Simulation summary

Formula, Space group, System, measured, Functional, Volume [Å³ per atom]
Y4Ca2SO7, R3m, -, -, PBEsol, 16.4
AgPdSrBa, Amm2, -, -, r2SCAN+SOC, 31.3
Ti6AgGe, P-6m2, -, -, r2SCAN+SOC, 16.4
Ta3W2Ru, P3m1, -, -, PET-MAD-S 1.6 (machine-learned potential), 16.4
BaCaAg2Te2F2, P4mm, -, -, r²SCAN, 23.0
ordered AlP0.2As0.2Sb0.6, R3m, -, -, r²SCAN, 26.2
SrAg2I4, C2/m, -, -, MS1, 41.5
CuSi, Immm, -, -, r²SCAN, 13.8
Mg5ZnTe6, P-31m, -2% uniaxial strain along [0001], -, SG4, 24.8
Heusler AlRu2Ta, -, -, -, BEEF-vdW, 14.8
C49-titanium disilicide, -, biaxially strained by -2% in the (100) plane, unstrained TiSi2 (Fddd): volume = 14.14 Å³/atom (diffraction), OFR2, 13.7
InCdAsS, R3m, -, -, WC, 26.9
pyrochlore lutetium titanate, -, uniaxially strained by +1% along [001], -, PBEsol, 11.3
ordered TaVSi2Sb0.5P1.5, I4mm, -, -, SevenNet-0 (machine-learned potential), 15.1
Ta3MoAs4, C2, -, -, PBEsol, 16.7
magnesium hexafluorogermanate (MgGeF6), Fm-3m, -, -, r²SCAN, 13.4
ordered Hf0.5Zr0.5Cu, P4mm, -, -, LDA, 15.8
Zr3C2P, P63/mmc, -, -, HSE06, 14.7
Pt2HfSr, Cmmm, -, -, OFR2, 21.0
CdSrOTe, P63mc, -, -, r2SCAN+D3(BJ)-ATM, 25.6
PtNb2Ta2, Cm, uniaxially strained by +3.6% along [010], -, SevenNet-l3i5 (machine-learned potential), 18.1
Au9Ti2Hf, P-3m1, -, -, PBEsol, 17.3
Al2In4PAs5, P3m1, -, -, r²SCAN, 26.1
ordered Ga0.25Al0.75As0.25Sb0.75, P3m1, uniaxially strained by -1.2% along [0001], -, revM06, 27.0
AlGaBAs3, Imm2, -, -, LAK, 20.3
Li2LaGaO4, I-42m, -, -, MACE-MPA-0 (machine-learned potential), 11.9
MoLi3Se3F3, R3, -, -, HSE06, 16.9
Mn8FeCoGa2, P-1, -, -, PET-OMat-S (machine-learned potential), 11.9
Cd2BN2Cl, C2/c, -, -, PBEsol, 17.3
half-Heusler lithium zinc nitride, -, -, volume = 9.67 Å³/atom (diffraction), PBEsol, 9.6
TiMo3, P4/mmm, -, -, vdW-DF2, 16.7
AlGaSSe2, Cc, biaxially strained by -1.5% in the (001) plane, -, PET-MAD-S 1.6 (machine-learned potential), 23.6